DFT results

Al2AsIn3N4 (R3m, No. 160), (10-10) in-plane biaxial strain of -3%, no out-of-plane cell relaxation | r²SCAN | density of states N(E) averaged over approximately EF ± 0.2 eV 0.048 states/eV per atom | elastic strain energy 28.85 meV per atom | avg. in-plane stress (+ = tension) -10.42 GPa
MoNi5 (Cmmm, No. 65) | HSE | density of states N(E) averaged over approximately EF ± 0.2 eV 0.445 states/eV per atom
MgFeNi2C (P4/mmm), -1.5% uniaxial strain along [100], other dimensions held | MS-PBEl | density of states N(E) averaged over approximately EF ± 0.2 eV 0.625 states/eV per atom | near-EF spin polarization 41.14 % | largest local spin magnetic moment μ_spin 1.781 μB
HfPtAl (P63/mmc) | r²SCAN | density of states N(E) averaged over approximately EF ± 0.2 eV 0.738 states/eV per atom
MoNbW4 (C2/m, No. 12), uniaxial strain ∥ [010]: -3% | WC | density of states N(E) averaged over approximately EF ± 0.2 eV 0.415 states/eV per atom | elastic strain energy 14.91 meV per atom | tension-positive uniaxial stress -9.805 GPa
Ir2ZnZr (P4/mmm, No. 123), biaxial ε∥ = +1.5%, (110) plane | r2SCAN+SOC | density of states N(E) averaged over approximately EF ± 0.2 eV 0.225 states/eV per atom | average electron speed at the Fermi level 5.466 10⁵ m/s | elastic strain energy 8.593 meV per atom | avg. in-plane stress (+ = tension) 5.895 GPa
Pt2Si (I4/mmm), +2.4% biaxial strain in the (100) plane | GGA-PBEsol | density of states N(E) averaged over approximately EF ± 0.2 eV 0.249 states/eV per atom | average electron speed at the Fermi level 10.84 10⁵ m/s | elastic strain energy 12.14 meV per atom | avg. in-plane stress (+ = tension) 4.766 GPa
B2 CoGa (Pm-3m, No. 221) | LDA | density of states N(E) averaged over approximately EF ± 0.2 eV 0.676 states/eV per atom | average electron speed at the Fermi level 2.623 10⁵ m/s
InBi (P4/nmm), +2.4% biaxial strain in the (001) plane, other dimensions held | GGA-PBEsol (remark: doubtful) | density of states N(E) averaged over approximately EF ± 0.2 eV 0.320 states/eV per atom
LaYAuZn (F-43m) | SOGGA | density of states N(E) averaged over approximately EF ± 0.2 eV 0.863 states/eV per atom | average electron speed at the Fermi level 3.984 10⁵ m/s | Hill shear modulus 24.59 GPa | Young's modulus E in the Hill approximation 66.23 GPa | elastic constant C11 95.86 GPa | elastic constant C12 59.97 GPa
Mo2PdTe3Se3 (R3) | MS-PBEl | density of states N(E) averaged over approximately EF ± 0.2 eV 0.763 states/eV per atom | largest local spin magnetic moment μ_spin 0.001 μB
CoPt3 (C2/m, No. 12), biaxial ε∥ = +1.2%, (001) plane | r²SCAN | density of states N(E) averaged over approximately EF ± 0.2 eV 0.926 states/eV per atom | average electron speed at the Fermi level 3.807 10⁵ m/s | near-EF spin polarization -37.44 % | largest local spin magnetic moment μ_spin 2.251 μB | elastic strain energy 4.028 meV per atom | avg. in-plane stress (+ = tension) 3.756 GPa; vs lab value: unstrained CoPt3 (Pm-3m): ordered moment = 1.64 μB (for Co, polarized neutron diffraction)